Simulation summary

HSE06@PBE gives Au3AsSe3 (R3c) a calculated band-gap energy of 1.65 eV.
DD-RSH-CAM gives t-LaVO4 a calculated band-gap energy of 6.20 eV. Measurements on LaVO4 (P21/c) find an optical gap of 3.4 eV (roughly, from a Tauc plot that assumes an indirect gap, at room temperature, by diffuse reflectance, on a polycrystal).
LC-ωPBE predicts that MgZn4Se4Te (Imm2) (-3.6% isotropic strain within the (001) plane) (remark: doubtful: the k-mesh, or the interpolation on it, may be too coarse) has a calculated band-gap energy of 8.37 eV.
WC predicts that HgSn3TeSe3 (Amm2) has a calculated band-gap energy of 0.00 eV.
DD-r2SCANH gives CO2 (Pnma) a calculated band-gap energy of 12.03 eV.
DFT (PBEsol) gives Nb3Sb2 (R-3m) (at 1 gigapascals) a calculated band-gap energy of 0.00 eV.
HSE06@PBE predicts that Mg4Ta2O9 (P3c1) has a calculated band-gap energy of 6.16 eV.
hybrid DFT (HSE06) gives Cu3Au-type TiPt3 (-1% uniaxial deformation along [110]) a calculated band-gap energy of 0.00 eV.
DFT (PBEsol) gives AgCuBr6 (R-3) a calculated band-gap energy of 0.00 eV.
DD-r2SCANH predicts that CS2 (P42/mnm) has a calculated band-gap energy of 5.78 eV.
GW (G0W0 from r2SCAN) gives HfGeN2O (Cc) (-0.5% biaxial strain in the (001) plane) a calculated band-gap energy of 4.91 eV.
rVV10 predicts that CH3N3O2Se (P-1) has a calculated band-gap energy of 2.87 eV.
HISS gives Pd7Al (P-1) a calculated band-gap energy of 0.00 eV.
DFT (PBEsol) gives Ba2Li6In (P-3m1) (-1.5% uniaxial deformation along [0001]) a calculated band-gap energy of 0.00 eV.
mBEEF predicts that Zr3Co4Si4 (Immm) (-2.4% isotropic strain within the (001) plane) has a calculated band-gap energy of 0.00 eV.
hybrid DFT (HSE06) predicts that Sc5IrIn4 (P4/mmm) (+1% isotropic strain within the (001) plane) has a calculated band-gap energy of 0.00 eV.